DFT results

[HSEsol] alpha-lithium metaborate: volume = 9 Å³ per atom; vs experimental value: volume = 9.26 Å³/atom (diffraction)
[PBE0] spinel tin nitride in Fd3̄m: calculated least direct gap = 2.44 eV; vs experimental value: band gap = 1.55 eV (γ, spinel)
[revTPSS] Pt₂Al₃ in P3̄m1: lattice constant a = 4.207 Å, lattice constant c = 5.181 Å; vs experimental value: a = 4.209 Å (hexagonal)
[DD-RSH-CAM] corundum (alumina), structure from r2SCAN relaxation: calculated least direct gap = 10.07 eV; vs experimental value: band gap = 9.0 eV (α (corundum), approximate value)
[r2SCAN+D4] NiTa2O6 in P42/mnm: formation energy = -2.7 eV per atom
[PBE0] alpha-ZrCr₂: spin moment of Cr = 3.42 μB
[rVV10] niobium iron antimonide in F4̄3m: isotropic shear modulus = 76.7 GPa, isotropic Young's modulus = 198 GPa, isotropic Poisson's ratio = 0.292, elastic constant C11 = 294 GPa, elastic constant C12 = 90.7 GPa, elastic constant C13 = 90.7 GPa
[RPBE] GdAg₂ in I4/mmm (remark: in its own antiferromagnetic order): magnetic moment = 0.0 μB per atom
[revPBE+D3] Nd2Ti2O7 in P21: electronic permittivity = 5.48
[MACE-MPA-0 (a learned potential that was trained on PBE), at its own relaxed structure and not DFT's] indium(I) iodide in Cmcm: volume = 40 Å³ per atom; vs experimental value: volume = 37.35 Å³/atom (diffraction)
[LAK] Sm₄GaSbS₉ in Aea2: lattice constant a = 13.852 Å, lattice constant b = 14.315 Å, lattice constant c = 14.520 Å; vs experimental value: a = 13.64, b = 13.983, c = 14.166 Å (293 K, diffraction, on the paper's own axes)
[PBEsol] B2 LuIr in Pm3̄m: magnetic moment = 0.0 μB per atom